DFT results

Hf2ZrTiS8 (space group Pm), sheet, 2 layers | HSE06+D3 | calculated band gap: 1.51 eV
Ga₅RhIrBa (space group C2/m) | HSE06 | calculated band gap: 0.00 eV
InBi₃Se₆ (space group Cmc2₁), (110) facet, slab thickness = 8.9 Å | HSE06 | calculated band gap: 1.83 eV [experimental value: Bi1.5In0.5Se3 (alloy, R-3m): band gap = 0.6 eV (film, optical)]
AlGaGe (space group F4̄3m), (110) facet, slab thickness = 6.6 Å | HSE06 | calculated band gap: 0.00 eV
Ca2Hf3O8 (space group C2/m), (110) surface, 16.4 Å film | N12 | calculated band gap: 3.87 eV
Al₄Y₅La (space group P4/mmm), (110) facet, slab thickness = 10.0 Å | r2SCAN+SOC | calculated band gap: 0.00 eV
AsNbO₄ (space group P1̄) | HISS+SOC | calculated band gap: 4.56 eV
Si2PN (space group P2/m) | r2SCAN0 | calculated band gap: 1.62 eV